Ga2Se2Te in I4_1md, tetragonal, -1% uniaxial strain parallel to [001]
functional: HSEsol
theoretical smallest direct gap: 2.671 eV
energy relative to the unstrained cell: 0.418 meV/atom
uniaxial stress, positive in tension: -0.423 GPa

ordered Sr0.5Ca0.5Te in R3m, rhombohedral
functional: HSE06 hybrid DFT
theoretical smallest direct gap: 3.153 eV

Na2AgCl3 in Immm, orthorhombic, ε_biax = +2% in the (001) plane, all other strains zero
functional: HSE06 hybrid DFT
theoretical smallest direct gap: 4.414 eV
energy relative to the unstrained cell: 3.564 meV/atom
mean in-plane stress, positive in tension: 1.216 GPa

MgNb2O6 in Amm2, orthorhombic, same cell size and shape as MgV2O6
functional: HSE06 hybrid DFT
theoretical smallest direct gap: 4.964 eV
measured: unstrained MgNb2O6 (Pbcn): optical gap 4.2 eV (single crystal, 15 K, optical absorption edge)

LiSbSe2 in R-3m
functional: HSE06 hybrid DFT
theoretical smallest direct gap: 1.041 eV

YScIn2N4 in Cm
functional: HSE03
theoretical smallest direct gap: 2.113 eV

low-pressure Mg3BN3, -2% equibiaxial strain in (0001)
functional: revM06
theoretical smallest direct gap: 4.569 eV

Cu2HgSiSTe2Se in Cm, monoclinic, shear strain of +2.4% between the [001] and [010] directions
functional: optB86b-vdW
remark: doubtful: the gap is so narrow that the bands may be crossed or inverted
theoretical smallest direct gap: 0.165 eV

ordered Rb0.25K0.5Na0.25Br in P2/m, monoclinic, +1.5% equibiaxial strain in (001)
functional: DFT-LDA
theoretical smallest direct gap: 3.704 eV

CaMgS2O8 in R-3, rhombohedral
functional: HSE06 hybrid DFT
theoretical smallest direct gap: 8.259 eV

ScGa2AlN4 in Cmmm, +1% biaxial strain in the (010) plane
functional: HSE06 hybrid DFT
theoretical smallest direct gap: 1.712 eV
energy relative to the unstrained cell: 2.142 meV/atom
mean in-plane stress, positive in tension: 3.565 GPa

anti-B-sesquioxide-type Mg3N2 in C2/m, monoclinic
functional: r2SCAN+D4
theoretical smallest direct gap: 2.199 eV
measured: Mg3N2 (Ia-3): band gap 2.8 eV

Y2GeO5 in Cmc21
functional: LC-ωPBE
theoretical smallest direct gap: 9.377 eV

TaOs2In in Fm-3m
functional: HSE06 hybrid DFT
remark: doubtful
theoretical smallest direct gap: 1.015 eV

Ag3VTe4 in P-43m, cubic, -2% equibiaxial strain in (110)
functional: HSE06 hybrid DFT
theoretical smallest direct gap: 1.438 eV
energy relative to the unstrained cell: 2.538 meV/atom
mean in-plane stress, positive in tension: -0.593 GPa

AlBN2 in R3m, rhombohedral, under 1.5 GPa pressure
functional: DFT (PBEsol)
theoretical smallest direct gap: 3.823 eV

Bi4O7 in P-1, triclinic
functional: evGW0@r2SCAN
theoretical smallest direct gap: 2.671 eV
measured: band gap 1.89 eV (optical gap quoted from earlier work)

ordered Mg0.5Hg0.5Te in P3m1, trigonal, under 3 GPa pressure
functional: HSE06 hybrid DFT
theoretical smallest direct gap: 1.203 eV

Ag4OBrI in I4mm, tetragonal
functional: HISS
theoretical smallest direct gap: 3.168 eV

wurtzite CdS in P63mc, +2% uniaxial strain along [0001], other dimensions held
functional: HSE06 hybrid DFT
theoretical smallest direct gap: 2.122 eV
measured: unstrained CdS (wurtzite, P63mc): band gap 2.5 eV

ordered KAuSe0.5Te0.25S0.25 in Imm2, orthorhombic
functional: r2SCAN meta-GGA
theoretical smallest direct gap: 2.478 eV

cubic ZnSe, -1.5% uniaxial strain parallel to [001]
functional: PBE0-1/3
theoretical smallest direct gap: 3.651 eV
measured: unstrained ZnSe (cubic, F-43m): band gap 2.6 eV

K2Mg2Si2O7 in P-31m, trigonal, under 4.5 GPa pressure
functional: HSE06 hybrid DFT
theoretical smallest direct gap: 7.356 eV

LuTiSbO6 in P312
functional: DFT-LDA
theoretical smallest direct gap: 2.813 eV